| Formula | Symmetry | Case | Theory | Remark | Result | measured |
|---|---|---|---|---|---|---|
| MnFe2Pt | I-4m2 | on the lattice of MoFe2Pt | DFT-HSE06 | - | theoretical energy gap 0.00 eV | - |
| CdHg₄MgS₆ | #8 | +1.6% strain along the [100] axis, no transverse cell relaxation | DFT-HSE06 | - | mean distance to the closest neighbouring atom 2.529 angstrom; d_min(S–first shell) 2.468 angstrom; largest S–ligand distance in the first coordination shell 2.589 angstrom | - |
| Al5Sb3Se3 | Pmm2 | +2.4% uniaxial strain along [010] | DFT-PBEsol | - | hole effective mass (harmonic mean over directions) 0.260 m_e; total energy per atom referenced to zero strain 3.217 meV per atom; σ_uniaxial (tensile > 0) 1.536 GPa | - |
| Fe₂O₉PbSr₃ | #164 | - | PET-OMat-S (machine-learned potential) | - | average volume per atom 13.1 Å³/atom | - |
| PuSi₂ | #191 | - | HISS | not the ground state | theoretical energy gap 0.00 eV | - |
| BiCrO₃ | #221 | - | vdW-DF | - | electronic density of states near the Fermi level (within about 0.4 eV) 0.311 states/eV per atom; largest atomic spin magnetic moment 2.454 μ_B | BiCrO3 (monoclinic distorted perovskite, C2/c): ordered moment 2.55 μB (powder, for Cr, neutron diffraction) |
| Cs2KRhCl6 | Fm-3m | on the lattice of Cs2AgRhCl6 | DFT-r2SCAN | - | mean distance to the closest neighbouring atom 2.617 angstrom; average distance from the K site to its 6 nearest neighbors 2.779 angstrom | - |
| Cd₂Pb₄S₃Se₃ | #1 | keeping the Cd₂Hg₄Se₃S₃ lattice | DFT-PBEsol | doubtful | hole effective mass (harmonic mean over directions) 0.594 m_e | - |
| Fe₃GeZn₂ | #166 | ↑↑↓ spin order | DFT-r2SCAN | doubtful | ΔE vs. the FM-start solution 237.4 meV per Fe atom | - |
| HNbSSe | #160 | - | PBEsol+DMFT | - | largest local d moment surviving at long times in the paramagnet 0.020 μ_B; max. instantaneous d moment 1.652 μ_B | - |
| Al₂PtTi | #123 | - | DFT-PBEsol | - | heat of formation -0.71 eV per atom | - |
| Al₂BaO₆Zr | #155 | - | MACE-MPA-0 (machine-learned potential) | without LO-TO splitting | ω_max(Γ) 730 cm-1 | - |